First-principles data

1. tetragonal Zn₂Al₂Ba (I4/mmm, No. 139): DFT-HSE06 density of states within about 0.2 eV of the Fermi level 0.353 states/eV per atom, shear modulus (Hill average) 33.00 GPa, Young's modulus (Hill average) 80.99 GPa, elastic constant C11 99.00 GPa, elastic constant C12 9.22 GPa, elastic constant C13 38.39 GPa
2. Ag2BaSrSb2 (P-4m2): SCAN formation energy -0.55 eV/atom
3. rhombohedral Al₄CuPt (R3̄m, No. 166): DFT-r2SCAN formation energy -0.59 eV/atom
4. orthorhombic Cd₂MgS₂Se (Imm2, No. 44): PET-OMAD-S (machine-learned potential) formation energy -0.84 eV/atom
5. rhombohedral Al₃InP₂As₂ (R3m, No. 160), at a pressure of 2 GPa: PET-OMat-S+D3(BJ) (machine-learned potential) volume 22.2 Å³/atom
6. hexagonal Ir₃Fe (P6₃/mmc, No. 194): PBEsol+DMFT (remark: not the ground state) calculated band gap 0.00 eV
7. Ga4P2AsSb (P3m1): SG4 bulk modulus 69 GPa
8. tetragonal AlZn₆Ta (P4/mmm, No. 123): DFT-HSE06 calculated band gap 0.00 eV
9. Fe2CoGa (F-43m): DFT-r2SCAN lowest optical phonon at the zone centre (negative if imaginary) 209.4 cm⁻¹
10. TaRe (Pm-3m): RPA@r²SCAN formation energy -0.48 eV/atom
11. rhombohedral In₂YCsI₆ (R3, No. 146): r²SCAN+SOC hole mass (harmonic mean over directions) 0.680 m_e
12. cubic CdSrCs₂Cl₆ (Fm3̄m, No. 225), (110)-plane biaxial strain: +1.6%: DFT-r2SCAN energy relative to the unstrained cell 2.288 meV/atom, mean in-plane stress, positive in tension 0.687 GPa
13. tetragonal GaTiSr₂N (P4/mmm, No. 123): PBEsol+DMFT calculated band gap 0.00 eV
14. orthorhombic VMo₂N₃ (Amm2, No. 38): DFT-PBEsol lowest optical phonon at the zone centre (negative if imaginary) 157.4 cm⁻¹, electron-phonon coupling constant λ 0.572, electrons' mean free path at 300 K 5.075 nm
15. tetragonal InAgCa₂ (P4/mmm, No. 123): r²SCAN+SOC calculated band gap 0.00 eV
16. tetragonal CoLaP (I4₁md, No. 109), in the LaRhP lattice: optB88-vdW magnetic moment 0.14 μB/atom
17. tetragonal MgTa₃ (P4/mmm, No. 123): DFT (LDA) elastic Debye temperature 294.2 K
18. Cd3S2Se (Immm), at 0.5 GPa: DFT-r2SCAN volume 21.0 Å³/atom
19. monoclinic ZrZnK₂S₄ (P2/m, No. 10): WC formation energy -1.26 eV/atom
20. orthorhombic LaGe₅ (Immm, No. 71), (100)-plane biaxial strain: +2.25%: r²SCAN+SOC volume 21.8 Å³/atom
21. In2O3 (C2/m), on the lattice of Sc2O3: r²SCAN+D3(BJ) mean electronic relative permittivity 4.428, long-wavelength refractive index (mean over directions) 2.104 [experiment: unstrained In2O3 (Ia-3): electronic permittivity = 4.5, refractive index = 2.0778 (at 643.8 nm, minimum-deviation prism)]
22. tetragonal NiTi₂ (I4/mmm, No. 139), in the Ti₂Au lattice: DFT-r2SCAN calculated band gap 0.00 eV
23. orthorhombic MoCr₂Si (Ama2, No. 40): DFT-HSE06 formation energy 0.24 eV/atom
24. triclinic In₂P₂S₂Te₅Se (P1, No. 1), under uniaxial strain of +0.5% in the [010] direction: DFT-r2SCAN (remark: doubtful: two programs disagree under PBEsol) lattice constant c 8.737 Å
25. Rb2TlInO4 (P2/m), +2% biaxial strain in the (010) plane: r²SCAN+D3(BJ)-ATM volume 16.4 Å³/atom
26. monoclinic NbTaSn₂O₇ (Cm, No. 8), under uniaxial strain of +2% in the [001] direction: DFT-HSE06 calculated band gap 2.65 eV
27. monoclinic Ga₂AlPSb₂ (Cm, No. 8): DFT-r2SCAN volume 26.1 Å³/atom
28. Sr2Al3Ge (P-6m2): DFT-HSE06 density of states within about 0.2 eV of the Fermi level 0.340 states/eV per atom
29. rhombohedral Sc₆TeO₁₂ (R3̄, No. 148): DFT-r2SCAN highest zone-centre vibration of the computed cell 755.8 cm⁻¹
30. rhombohedral Al₂Ga₃PAs₄ (R3m, No. 160): DD-r²SCANH calculated smallest direct gap 2.050 eV
31. Ta2V3W (R-3m): HSE12s calculated band gap 0.00 eV
32. cubic Ru₄VTi₃ (Im3̄m, No. 229): r²SCAN-L (remark: doubtful: it includes the strain energy of another functional's geometry) energy of mixing from VRu and TiRu in the Pm-3m structure 3.709 meV/atom